Computed values

trigonal HfLaSbO₆ (P312) by AM05 → calculated electronic band gap 3.47 eV
ZrMo2N3 (P4/nmm) by mBEEF → calculated electronic band gap 0.00 eV
rhombohedral AlB₄Sb₅ (R3m) by LAK → calculated electronic band gap 0.00 eV
Zn2SnSiN4 (Pm) by HSE12 → calculated electronic band gap 1.55 eV
MgZnSe2 (R3m), -1.2% biaxial strain in the (0001) plane by HSE → calculated electronic band gap 2.79 eV
tetragonal Ti₄ScHf₃As₄ (I4mm) by GGA-PBEsol → calculated electronic band gap 0.00 eV
trigonal Mo₂W₂S₇Se (P3m1), (0001) biaxial strain, ε = -0.75% by SCAN0 → calculated electronic band gap 2.12 eV
orthorhombic ZnK₂Te₂ (Ibam) by DD-RSH-CAM → calculated electronic band gap 3.66 eV; vs measured: band gap = 3.0 eV (powder, optical)
orthorhombic Co₂MoTi₃ (Fmm2) by MS1 → calculated electronic band gap 0.00 eV
monoclinic TaScO₄ (C2/c) by GW (G0W0 from HSE06) → calculated electronic band gap 6.05 eV
HfZr2Se3Te3 (P3m1), at 3 GPa by HSE06+D3(BJ) → calculated electronic band gap 0.00 eV
trigonal TiV₂SiC₄ (P3m1), uniaxially strained by +2.25% along [0001], zero transverse strain by r²SCAN → calculated electronic band gap 0.00 eV